TaMoN2 (space group Imm2), +2.4% uniaxial strain along [010], other dimensions held by PET-OMAD-S (machine-learned potential) => energy relative to the unstrained cell 12.37 meV/atom, uniaxial stress, positive in tension 15.97 GPa
orthorhombic NbWCN (space group Pmm2) by r2SCAN => density of states within about 0.2 eV of the Fermi level 0.101 states/eV per atom
TiSiO4 (space group Cmmm), +1.6% biaxial strain in the (010) plane, other dimensions held by rigid-ion Morse (force field) => energy relative to the unstrained cell 10.29 meV/atom, mean in-plane stress, positive in tension 10.57 GPa
triclinic MgP$_2$Cr$_2$O$_{10}$ (space group P1), at the lattice parameters of MgP$_2$Mo$_2$O$_{10}$ by PBE => largest spin moment on one atom 2.283 μB
orthorhombic MgPb$_2$S$_2$Se (space group Imm2), +1% (100) biaxial strain by PBE => volume 25 Å³/atom
TiMoNi4 (space group F-43m) by PBEsol => volume 12 Å³/atom
monoclinic In$_6$P$_5$As (space group Pm), +2% (001) biaxial strain by PBEsol => energy relative to the unstrained cell 8.289 meV/atom, mean in-plane stress, positive in tension 2.496 GPa
orthorhombic Bi₂TiAlO₆ (space group Amm2, No. 38), under uniaxial strain of +2% in the [010] direction by LDA => net moment 0.0 μB/atom
monoclinic Ge$_3$Si$_5$ (space group Cm), +1.5% strain applied along the [100] axis by PET-OMat-S (machine-learned potential) (remark: without LO-TO splitting) => top optical phonon 476 cm-1
spinel sodium molybdate, +0.5% strain applied along the [001] axis by PET-OMat-S (machine-learned potential) => volume 14 Å³/atom; vs lab value: unstrained Na2MoO4 (Fd-3m): volume 13.50 Å³/atom (298 K, diffraction)
CdInGaO4 (space group R3m) by SevenNet-l3i5+D3(BJ) (machine-learned potential) => volume 13 Å³/atom
BaPbTi2O6 (space group I4mm), +1.6% biaxial strain in the (001) plane by HSEsol => calculated band gap 3.1 eV
orthorhombic Sb$_2$AlFeO$_6$ (space group Pmm2) by PBEsol (remark: not the ground state) => energy of formation -1.7 eV/atom
trigonal CdGe$_2$SiTe$_5$ (space group P3m1) by PBE => calculated band gap 0.0 eV
monoclinic Zn$_3$Al$_2$Ge$_3$N$_8$ (space group Pm), -0.8% strain applied along the [100] axis by MACE-MPA-0 (machine-learned potential) => energy relative to the unstrained cell 0.459 meV/atom, uniaxial stress, positive in tension -1.487 GPa
NbSe2, sheet by r2SCAN => density of states within about 0.2 eV of the Fermi level 0.664 states/eV per atom
V$_3$Se$_4$S$_2$, isolated sheet by PBE => work function 5.0 eV
tetragonal LaFe$_2$Si$_2$ (space group I4/mmm) by RPBE => density of states within about 0.2 eV of the Fermi level 0.764 states/eV per atom
trigonal Li$_2$CuCl$_3$ (space group P-3m1), pressurized to 6 GPa by PBEsol => volume 14 Å³/atom
cubic Cs$_2$AgAlF$_6$ (space group Fm-3m) by MACE-MPA-0 (machine-learned potential) => lowest optical phonon at the zone centre (negative if imaginary) 59.68 cm⁻¹
orthorhombic TaTiSiGe (space group Pmm2) by PBE => volume 16 Å³/atom
rhombohedral zinc chloride (space group R-3m), at the lattice parameters of MnCl$_2$ by LDA => calculated smallest direct gap 3.648 eV
L10 NiFe (space group P4/mmm), -1.2% biaxial strain in the (001) plane by MEAM (force field) => volume 11 Å³/atom; vs lab value: unstrained NiFe (P4/mmm): volume 11.49 Å³/atom (diffraction)
W3Mo5N8 (space group P-6m2), +1.5% uniaxial strain along [0001] by r2SCAN => density of states within about 0.4 eV of the Fermi level 0.368 states/eV per atom, energy relative to the unstrained cell 4.546 meV/atom, uniaxial stress, positive in tension 9.669 GPa